Calculated properties

Cd2BiSbO6 (R-3, rhombohedral), with the lattice vectors of Zn2BiSbO6 by DFT-PBEsol -> calculated band gap 2.0 eV
ordered Hf0.5Ti0.5Zn2 (Pmmm, orthorhombic) by HSE03 -> calculated band gap 0.0 eV
full-Heusler MnCo2Ge by MS2 -> calculated band gap 0.0 eV [measured: band gap = 0 eV (L21 Heusler, metallic, no gap)]
BaZrSiO5 (C2/c, monoclinic) by DFT-HSE06 -> calculated band gap 5.7 eV